## Y3P2Bi in P-3m1, at 4 GPa
MVS results
density of states within about 0.4 eV of the Fermi energy: 0.198 states/eV per atom

## Pb2Sn2MgS5 in R3m, rhombohedral, P = 8 GPa
PET-OMAD-S (machine-learned potential) results
volume per atom: 20.8 Å³/atom

## C10H14FeN4O12 in P-1, triclinic, P = 4 GPa
TASK results
net magnetic moment μ: 0.10 Bohr magnetons per atom

## Au4Ge in I-42m, tetragonal, keeping the Au4Si lattice
v2-sregTM results
density of states within about 0.2 eV of the Fermi energy: 0.120 states/eV per atom

## Rb2MnBr4 in Fmmm, orthorhombic, +2% uniaxial strain parallel to [001]
r²SCAN results
maximum first-shell Br–neighbour separation r_max: 2.708 Å
mean lateral strain ε_lat: -0.491 %

## SnReMoS6 in P3m1, trigonal
r2SCAN+rVV10 results
calculated bandgap: 0.00 eV

## Pd2CuSn in P4/mmm, at 6 GPa
r²SCAN results
wavenumber of the lowest-lying optical phonon at the Brillouin zone centre (negative if imaginary): 106.5 cm-1

## FeInF6 in R-3m, rhombohedral
optB88-vdW results
remark: not the ground state
calculated bandgap: 0.00 eV

## YGe2 in I41/amd, +2% biaxial strain in the (001) plane
WC results
calculated bandgap: 0.00 eV
measured: unstrained YGe2 (Cc (tetragonal), I41/amd): band gap 0 eV (a metal, no gap)

## Pb3CdSe4 in I4/mmm, tetragonal
PBEsol results
G_Hill: 27.85 GPa
Young's modulus (Voigt–Reuss–Hill average): 71.64 GPa
C11: 128.9 GPa
C12: 15.40 GPa
C13: 19.15 GPa
C33: 137.6 GPa

## Li3AuS2 in R32, rhombohedral
MACE-MPA-0 (machine-learned potential) results
wavenumber of the lowest-lying optical phonon at the Brillouin zone centre (negative if imaginary): -104.5 cm-1

## La4Zn4InSn3 in Pm, monoclinic
N12 results
calculated bandgap: 0.00 eV

## MnNiCl6 in P-31m, trigonal
PBE0 results
net magnetic moment μ: 0.62 Bohr magnetons per atom

## Li3Ge in Fm-3m, cubic
LDA results
formation enthalpy: -0.39 eV per atom

## TiNbSn2As2 in P4mm, tetragonal
BEEF-vdW results
volume per atom: 20.4 Å³/atom

## Hf3ZrCu4 in P4/mmm, tetragonal
MACE-MPA-0 (machine-learned potential) results
C44: 61.99 GPa
ν_VRH: 0.339
polycrystalline longitudinal sound velocity: 3.993 km/s
polycrystalline shear wave velocity: 1.969 km/s
Debye temperature from elastic constants: 255.8 K

## L10 VRh
PBEsol results
bulk elastic modulus: 259 GPa

## PdCu2Te6 in P-31m, trigonal
r²SCAN results
calculated density: 7.664 g/cc
mean nearest-neighbour distance: 2.706 Å
unit cell dimension a: 6.978 Å
lattice parameter c: 5.134 Å
average Pd-site bond length (6 nearest neighbors): 2.705 Å

## CHBr3 in P6_3, hexagonal, P = 8 GPa
B3PW91 results
calculated lowest direct bandgap: 4.908 eV

## PbMg4S3Se2 in I4mm, tetragonal
PBEsol results
average electron effective mass: 0.38 m₀

## C2H4N2S2 in P2_1/c, monoclinic, P = 4 GPa
vdW-DF-cx results
wavenumber of the lowest-lying optical phonon at the Brillouin zone centre (negative if imaginary): 94.35 cm-1

## fluorite-type LaH2 in Fm-3m
rSCAN results
volume per atom: 15.2 Å³/atom
measured: volume 15.17 Å³/atom (diffraction)

## NaSeO2F in P2_1/m, monoclinic
PBEsol results
volume per atom: 15.0 Å³/atom

## Kr in Fm-3m, cubic
LDA results
average electron effective mass: 0.52 m₀
measured: Kr (solid, Fm-3m): electron mass 0.5 m_e (from Wannier series of methyl iodide impurity, impurity absorption spectra)